Ba3O4 in I4mm was studied in r2SCAN, where its calculated bandgap equals 2.27 eV.
CuAlPO4F in P-1 was studied in r2SCAN, where its ρ equals 4.08 g/cm³, its formation energy with respect to competing phases equals 75 meV atom⁻¹ and its atomisation energy per atom equals 5.34 eV per atom.
Ti2CuAuSi2 in Pmn21 was studied in r2SCAN, where its ΔH_f equals -0.52 eV per atom.
KGdHfO4 (potassium gadolinium hafnium oxide) in P-42_1m was studied in r2SCAN (remark: the magnetic order is undecided), where its largest atomic magnetic moment equals 6.82 μB, its magnetic polarization J equals 0.00 T and its energy change from FM to the most stable non-FM ordering equals -2 meV per magnetic atom.
Within HSE06+D3, KInSe2 (potassium indium selenide) in C2/c is found to have a calculated bandgap of 2.54 eV. Experimentally, KInSe2 (C2/c) has a band gap of 2.71 eV (film, UV/visible spectroscopy).
The (11-20) surface of W18CS35 in P3m1 was studied in r²SCAN+rVV10, where its surface energy σ equals 2.25 J/m².
SrCaBe3O5 (strontium calcium beryllium oxide) in P3 was studied in r²SCAN+rVV10, where its total magnetic moment per atom equals 0.00 Bohr magnetons per atom.
Ge3I4Br2 in P2_1/c was studied in r²SCAN+D4, where its calculated bandgap equals 2.36 eV.
Within PET-MAD corrected by r²SCAN+U, by classical dynamics, CaCu2O4 in I41/a is found to have a log₁₀ of the oxygen self-diffusion coefficient (or its upper limit) from molecular dynamics with a DFT-corrected interatomic potential at 1200 K with 2% of O sites vacant of -7.75 cm²/s and a log O-ion conductivity (or upper bound) at 1200 K with 2% O vacancies of -2.31 log₁₀ of S/cm.
Within r²SCAN+U, TiSn2O4 in P42/mbc is found to have a ΔH_f of -2.24 eV per atom.
Within r²SCAN+U+rVV10, Mg2In2Se5 (magnesium indium selenide) in R3m is found to have a ΔH_f of -1.00 eV per atom.
RbAlTe2 (rubidium aluminum telluride) in I4/mcm was studied in r²SCAN+rVV10, where its atomic volume equals 33.7 Å^3/atom.
cubic Sc2O3 in Ia-3 (ISPIN = 1) was studied in r2SCAN, where its ρ equals 3.85 g/cm³ and its atomisation energy per atom equals 7.17 eV per atom. Experiment gives Sc2O3 (Ia-3) a cohesive energy of 7.07 eV per atom (heats of formation). Experiment gives Sc2O3 (cubic, Ia-3) a density of 3.86 g/cm³ (293 K).
Within r2SCAN, the GaCsS2-mC64(110) surface is found to have a surface energy σ of 0.34 J/m².
Ag2HgSnTe4 (silver mercury tin telluride) in P3m1 was studied in r²SCAN+rVV10, where its ΔH_f equals -0.08 eV per atom.
Within r²SCAN+rVV10, the Cd3TeI4(001) surface in I-4m2 is found to have a surface energy σ of 0.10 J/m².
Sm2O3 (samarium oxide) in Ia-3 was studied in r2SCAN, where its ρ equals 7.09 g/cm³ and its formation energy with respect to competing phases equals -486 meV atom⁻¹. When it is measured, the density is 7310 kg/m³ (cubic).
Ba2CdTeO6 in I4/m was studied in r²SCAN+rVV10, where its ΔH_f equals -2.25 eV per atom.
Within PBEsol, MAX-phase Cr2GeC is found to have an atomic volume of 10.8 Å^3/atom.
An interstitial carbon atom in Ni2Si (nickel silicide) in Pnma was studied in r2SCAN, where its binding energy of a single interstitial C atom equals -2.76 eV, its ΔV_rel(C_i) equals 8.8 Å³ and its change in the cell's net magnetic moment due to a single carbon interstitial equals 0.00 μB.
CeNdAl2O6 (cerium neodymium aluminum oxide) in R32 was studied in r²SCAN+U, where its atomic volume equals 10.7 Å^3/atom.
monoclinic HfO2 in P21/c was studied in HSE06, where its ΔH_f equals -3.64 eV per atom. When it is measured, the formation enthalpy is -1144 kJ/mol, or -3.953 eV/atom (monoclinic).
MnAl3Cr4O12 (manganese aluminum chromium oxide) in P-1 was studied in r²SCAN+U, where its largest atomic magnetic moment equals 3.28 μB, its magnetic polarization J equals 0.00 T and its energy change from FM to the most stable non-FM ordering equals -53 meV per magnetic atom.
Within r2SCAN, Co2NiGe3 (cobalt nickel germanide) in C2/m is found to have an elastic shear modulus of 93 GPa and an E of 234 GPa.
Within r²SCAN+rVV10, Ba2HoInTe5 (barium holmium indium telluride) in Cmc2_1 is found to have a ρ of 6.07 g/cm³ and a formation energy with respect to competing phases of -8 meV atom⁻¹.
Within r2SCAN, V3Pt4 intermetallic in I4/mmm is found to have a largest atomic magnetic moment of 1.08 μB, a magnetic polarization J of 0.00 T, a magnitude of the spin polarization at the Fermi level of 0.00 % and an energy change from FM to the most stable non-FM ordering of -41 meV per magnetic atom.
Ag5Sb4O12 in R3m was studied in r2SCAN, where its bulk elastic modulus equals 133 GPa.
Within r²SCAN+rVV10, Mo3MnCa3LiO16 in P-4 is found to have a ΔH_f of -2.44 eV per atom.
Within r²SCAN+rVV10, the AcSCl(011) surface in Pnma is found to have a surface energy σ of 0.68 J/m².
GaAg2BO4 in I-4 was studied in r²SCANh, where its ΔH_f equals -1.50 eV per atom.
Ni4AlSi3 in R3 was studied in r2SCAN, where its atomic volume equals 11.3 Å^3/atom.
Within r2SCAN, Al4Ga3MgLi7O15 in C2/m is found to have a formation energy with respect to competing phases of 32 meV atom⁻¹ and an atomisation energy per atom of 5.24 eV per atom.